First-principles data

DFT (PBE) predicts that Ca3MgF8 (Cmmm, #65) (-2% equibiaxial strain in (010)) has an a of 7.407 Å, a lattice constant b of 10.90 Å, a cell length c of 3.766 Å, a ρ of 3.238 g/cc, a ⟨dNN⟩ of 2.247 Å and a d_min(Mg–first shell) of 2.185 Å.
DFT (PBE) gives post-perovskite calcium iridate (4 GPa) an a of 3.195 Å, a lattice constant b of 9.755 Å, a cell length c of 7.311 Å, a ρ of 8.169 g/cc, a ⟨dNN⟩ of 2.079 Å and a d_min(O–first shell) of 1.983 Å. In experiments on CaIrO3 (Cmcm), a = 3.145, b = 9.864, c = 7.298 Å (295 K, synchrotron powder X-ray diffraction, on the paper's own axes).
DFT (PBE) gives MgCdSTe (P3m1, #156) an a of 4.383 Å, a cell length c of 7.126 Å, a ρ of 4.151 g/cc, a ⟨dNN⟩ of 2.575 Å, a d_min(S–first shell) of 2.453 Å and a first-shell S bond distance (max.) of 2.639 Å.
DFT (r2SCAN) predicts that ordered Sc0.75Al0.25N (C2/m, #12) has an a of 10.31 Å, a lattice constant b of 3.113 Å, a cell length c of 5.414 Å, a ρ of 4.223 g/cc, a ⟨dNN⟩ of 2.166 Å and a lattice angle β of the conventional cell of 99.63 °.